First-principles data

rocksalt hafnium monoboride (Fm-3m) by DFT-r2SCAN => lattice parameter a 4.822 Å, density ρ 11.21 g cm⁻³, average nearest-neighbour interatomic distance 2.411 Å, average distance from B to its 6 nearest neighbors 2.411 Å; vs observed: a = 4.62 Å (NaCl type), density 12.8 g/cm³ (cubic, theoretical density)
Cl1 Mo1 O5 P1 Rb1(100) (P4/nmm), 12.9 Å film by DFT-HSE06 => calculated E_g 2.64 eV
Ge5 Ir8 La4 Si3 (C2) by DFT-r2SCAN => density ρ 11.53 g cm⁻³, average nearest-neighbour interatomic distance 2.601 Å, lattice parameter a 21.06 Å, unit cell dimension b 6.013 Å, unit-cell edge length c 6.031 Å, lattice parameter β (conventional cell) 106.6 deg
Ag2 F7 K3 (Ccce), neutral missing silver atom, 24-atom cell, from the pure elements by MS-B86bl (remark: doubtful: it includes the strain energy of another functional's geometry) => energy of formation 1.34 eV
cobalt phosphoselenide (CoPSe) (P21/c), (100) surface, 11.1 Å film by DFT-HSE06 => calculated smallest valence-to-conduction band gap at the same k-point 1.364 eV
CoAgAl2 (I-4m2) by EAM (force field) (remark: doubtful: it relaxed to a cell whose proportions differ from the given one's by over 8%) => average volume per atom 15.4 Å³ per atom
Sb3 Sr1 Zn3 (R-3), lead on the antimony site, 1 in 12 by DFT-PBEsol => substitution energy 0.82 eV
B2 La3 N4 (Immm), fluorine on the nitrogen site, 1 in 16 by DFT-PBEsol => electronic DOS in a window of about ±0.4 eV centered on the Fermi energy 0.172 states/eV per atom
Al1 C1 Zr2 (R-3m) by DFT-r2SCAN => average volume per atom 17.3 Å³ per atom
molybdenum nitride trichloride (MoNCl3) (P-1) by r2SCAN+rVV10 => lattice parameter a 7.737 Å, unit cell dimension b 8.115 Å, unit-cell edge length c 9.104 Å; vs observed: a = 9.14, b = 7.67, c = 8.15 Å (X-ray diffraction, on the paper's own axes)
chalcopyrite-type zinc tin antimonide, niobium on the tin site, 1 in 8 by r2SCAN+D3(BJ) (remark: doubtful) => substitution energy 1.66 eV
Au8AgZn6, (0001) film, about 11 Å thick (on the ordered crystal's own axes), with Cu for the outermost Au by DFT-PBEsol (remark: doubtful: the k-mesh, or the interpolation on it, may be too coarse) => work function 4.63 eV
Au1 C2 Nb4 Si1 (P-6m2) by DFT-PBEsol => electronic DOS in a window of about ±0.4 eV centered on the Fermi energy 0.500 states/eV per atom
stannite silver zinc tin sulfide, tantalum on the silver site, 1 in 10 by DFT-HSE06 => calculated widest gap in the density of states around E_F 1.096 eV, calculated HOMO-LUMO gap 1.096 eV
Co1 Cu1 Mo3 Nb3 (R3), ruthenium on the copper site, 1 in 4 by DFT-r2SCAN => lattice parameter a 7.049 Å, unit-cell edge length c 8.661 Å, average distance from the impurity site to the 12 nearest atoms 2.808 Å, lattice volume change on a per-atom basis 0.538 %
BaMgZnGa2 (I-4m2), (100) surface, 6.8 Å film by DFT (LDA) => electronic DOS in a window of about ±0.2 eV centered on the Fermi energy 0.455 states/eV per atom
Cs1 Se3 Te1(001) (P21/c), 13.1 Å film by r2SCAN+D3(BJ) => surface energy γ 0.26 J/m²
La2Sc (R32), (10-10) surface, 7.1 Å film by BEEF-vdW => electronic DOS in a window of about ±0.2 eV centered on the Fermi energy 1.907 states/eV per atom
ZrSn3Se8 (P2/m) by rev-vdW-DF2 => calculated E_g 0.00 eV
I1 O4 Rb1(001) (I41/a), 12.9 Å film by DFT-PBEsol => electron affinity χ 5.17 eV
Cu8 In1(100) (I4/mmm), 7.8 Å film by r2SCAN+SOC (remark: doubtful) => work function 4.47 eV
La2 Sc1 Y1(11-20) (R3m), 3.5 Å film by DFT-r2SCAN => calculated E_g 0.00 eV
C1 S3 Te3 Y8 (R-3m), phosphorus on the sulfur site, 1 in 6 by DFT-r2SCAN => substitution energy 0.67 eV
Fe3Sn (Pm-3m), (111) surface, 8.6 Å film by DFT-PBEsol => magnetization M 1.75 μB/atom
Br3 Cs4 H1 (Cmmm), neutral hydrogen self-interstitial, 32-atom cell, from the pure elements by DFT-HSE06 => energy of formation 0.70 eV
Cu4 Mg3 Zr1(10-10) (R-3m), 6.4 Å film by HISS => calculated E_g 0.00 eV
beta-platinum dioxide(001) (Pnnm), 4.7 Å film by DFT-r2SCAN => average nearest-neighbour interatomic distance 1.945 Å, film thickness t from the outermost nuclear positions 3.201 Å, shortest nearest-neighbor distance 1.929 Å
TiIrAl5 (P4/mmm), neutral Al vacancy (12-fold site), 28-atom cell, from the pure elements by MS-B86bl (remark: doubtful: it includes the strain energy of another functional's geometry) => energy of formation 1.63 eV
Ag1 C1 F3 O3 S1 (R-3), two-dimensional structure, 1 layer by rev-vdW-DF2 => conduction-band effective mass 0.82 m_0
Sc2Ga5Al (Pbam), neutral Sc vacancy, 32-atom cell by DFT-r2SCAN => average displacement of first-nearest-neighbor atoms away from the defect site -0.108 Å, maximum host-atom displacement 0.124 Å
Mg1 O3 Sn2 (Pmm2), two-dimensional structure, 1 layer by rVV10 (remark: doubtful) => E_vac − E_VBM 4.57 eV
Y2Pd6In (P-3m1) by DFT-PBEsol => average volume per atom 18.3 Å³ per atom